Computed values

[PBE+D3(BJ)] Li4H4SeSO10 (space group P1): formation energy referenced to the P21 phases of Li2H2SeO5 and Li2H2SO5 = 0.834 meV atom⁻¹
[DFT-PBEsol] hafnium mononitride (space group P63/mmc), neutral N self-interstitial (N_i), cell size N_atoms = 36: largest host-atom relaxation distance = 0.657 Å
[DFT-r2SCAN] TiSi2 (space group Immm), (010) surface, 8.5 Å film: surface energy σ = 1.86 J m-2
[DFT-PBE] Ni3PdSi4 (space group Pm), substitutional Pt on the Ni site (Pt_Ni) (site 1 of 3), x_Pt = 8.33%: a = 5.318 Å, b lattice parameter = 3.411 Å, cell parameter along the c axis = 5.806 Å, mean distance between the dopant and its 10 nearest neighbours = 2.616 Å, change in cell volume per atom = 1.601 %
[DFT-PBE] CoAuSe4 (space group P21/c): minimum interatomic distance = 2.402 Å
[PBE+D3(BJ)] Sn2SSe3 (space group P3m1): a = 3.801 Å, cell parameter along the c axis = 11.90 Å
[PET-OMAD-S (machine-learned potential)] TiSiC2 (11-20) (space group P63mc), film thickness 8.0 Å: surface energy σ = 1.91 J m-2
[DFT-PBE] YSi2TaO8 (space group I-4m2), neutral vacant Si site (Va_Si) (site 2 of 2), relative to the pure elements, supercell of 36 atoms (remark: doubtful: it includes the strain energy of another functional's geometry): formation enthalpy = 10.47 eV
[DFT-r2SCAN] GaAl5As6 (space group Cm): a = 14.89 Å, b lattice parameter = 4.006 Å, cell parameter along the c axis = 9.561 Å
[DFT-r2SCAN] PbZn3 (space group Pm-3m) (remark: doubtful: it includes the strain energy of another functional's geometry): mixing energy relative to Pb and Zn in the Fm-3m structure = 243.9 meV atom⁻¹
[DFT-r2SCAN] NbTa2CN2 (010) (space group Amm2), film thickness 13.7 Å: DOS near EF (about ±0.2 eV) = 0.338 states/eV per atom
[DFT (LDA)] perovskite lanthanum lutetium oxide (100), film thickness 8.8 Å: E_vac − E_CBM = 2.49 eV
[HSE06@PBE] orthorhombic germanium monoselenide, freestanding sheet, 3 layers thick: ionisation energy = 4.82 eV; vs experiment: GeSe (orthorhombic (GeS-type, Pnma)): ionisation energy = 5.47 eV (photoemission)
[DFT-PBE] tetragonal germanium oxide (100), film thickness 8.9 Å: surface energy σ = 0.82 J m-2
[DFT (LDA)] Mg4SeSTe2 (space group Pm) (remark: doubtful): harmonic average of the effective mass of holes over crystal directions = 0.489 m0
[DFT-PBE] germanium triphosphide (10-11) (space group R-3m), film thickness 5.1 Å (remark: doubtful: it includes the strain energy of another functional's geometry): surface energy σ = 0.39 J m-2
[DFT (LDA)] AgCo (11-20) (space group P-6m2), film thickness 6.6 Å: E_vac − EF = 4.70 eV
[DFT-PBEsol] W3NbSe8 (space group Pmm2), neutral vacant Se site (Va_Se) (site 1 of 4), relative to the pure elements, supercell of 24 atoms (remark: doubtful: it includes the strain energy of another functional's geometry): formation enthalpy = 2.90 eV
[HSE06@PBE] BN (space group P-6m2), sheet, 2 layers: computed Eg = 5.72 eV; vs experiment: BN (P-6m2): optical gap = 6.15 eV (nanostructure, 1 layer, 4 K, deep-UV reflectance contrast)
[DFT-PBE] Ga2InAl7As4Sb6 (space group Pm) (remark: doubtful: it includes the strain energy of another functional's geometry): ΔHf = -0.25 eV atom⁻¹
[PET-OMat-S (machine-learned potential)] BiInAsSb (space group R3m), (11-20) surface, 4.1 Å film: surface energy σ = 0.16 J m-2
[PET-OMat-S (machine-learned potential)] vanadium dioxide(B), (001) slab, film thickness 18.5 Å: surface energy σ = 0.56 J m-2
[DFT-PBEsol] Y2AlSi2 (space group Immm), (100) surface, 10.2 Å film: computed Eg = 0.00 eV
[optB88-vdW] 1T-hafnium disulphide (space group P-3m1): computed minimum direct band gap = 1.941 eV